Simulation summary

## BaPdSn(001) surface (P2₁3), t_film = 10.6 Å
GGA-PBEsol results
surface energy σ: 0.78 J m-2

## RuAl₂(101) surface (I4/mmm), t_film = 5.9 Å
r²SCAN results
average nearest-neighbor distance: 2.515 angstrom
separation of the film's two opposite outermost atomic planes: 4.719 angstrom
minimum atomic pair distance r_min: 2.508 angstrom

## scheelite-type CaMoO₄, W at the Mo position, on 1 of 8 sublattice sites
HSE results
calculated max. energy gap near EF: 4.918 eV
calculated gap between the highest occupied and lowest unoccupied levels: 4.918 eV
experiment: undoped CaMoO4 (I41/a): band gap = 4.76 eV (single crystal, optical absorption edge)

## AgInSe₂ (R3̄m), Mn at the Ag position, dopant: Mn, 14.3%
r²SCAN results
remark: doubtful: the moment doesn't fit the electron count, so bands are partly filled on this k-mesh
total spin moment ms of the cell: 5.048 μ_B
largest local magnetic moment (spin contribution): 4.566 μ_B

## kesterite-type Cu₂ZnGeS₄, Rh at the Cu position (site 1 of 2), on 1 of 10 sublattice sites
optB88-vdW results
calculated gap between the highest occupied and lowest unoccupied levels: 0.000 eV

## AgIn4 (I4/m), (110) surface, 14.6 Å film
HSE results
remark: doubtful: it includes the strain energy of another functional's geometry
surface energy σ: 0.47 J m-2

## NbAu₂ (Cmcm)
GGA-PBEsol results
lowest zone-centre optic mode frequency (negative when imaginary): 69.81 cm-1

## Ta₂Ru₅Co (P4/mmm)
r²SCAN results
atomic volume: 14.1 Å³/atom

## VMo2 (Cmcm), neutral Mo-on-V antisite, 36-atom cell, Mo-rich
r2SCAN+SOC results
remark: doubtful: it includes the strain energy of another functional's geometry
ΔEf: -0.13 eV

## ordered InSe₀.₅S₀.₅ (Imm2), neutral interstitial H, periodic cell with 32 atoms
r2SCAN+D3(BJ) results
largest displacement magnitude among host-lattice atoms: 0.330 angstrom

## B2 UAs(110) surface, t_film = 7.3 Å
r2SCAN+SOC results
magnetization M: 1.45 μB per atom

## CsRbCdPb (Ama2)
HSE results
atomic volume: 46.7 Å³/atom

## Sr₂Au₃Ga (Pmm2)
r2SCAN+SOC results
density of electronic states g(E) within roughly 0.4 eV on either side of the Fermi level: 0.493 states/eV per atom

## TiSSe, N at the S position in a sheet, on 1 of 12 sublattice sites
GGA-PBEsol results
electron work function: 5.61 eV

## Mn₃Co, (0001) slab, ≈8 Å thick, Co → Ir substitution at the outermost Co sites
LDA results
density of electronic states g(E) within roughly 0.2 eV on either side of the Fermi level: 1.177 states/eV per atom

## Au3Cu5Sn8 (P-3m1)
optB86b-vdW results
density of electronic states g(E) within roughly 0.4 eV on either side of the Fermi level: 0.349 states/eV per atom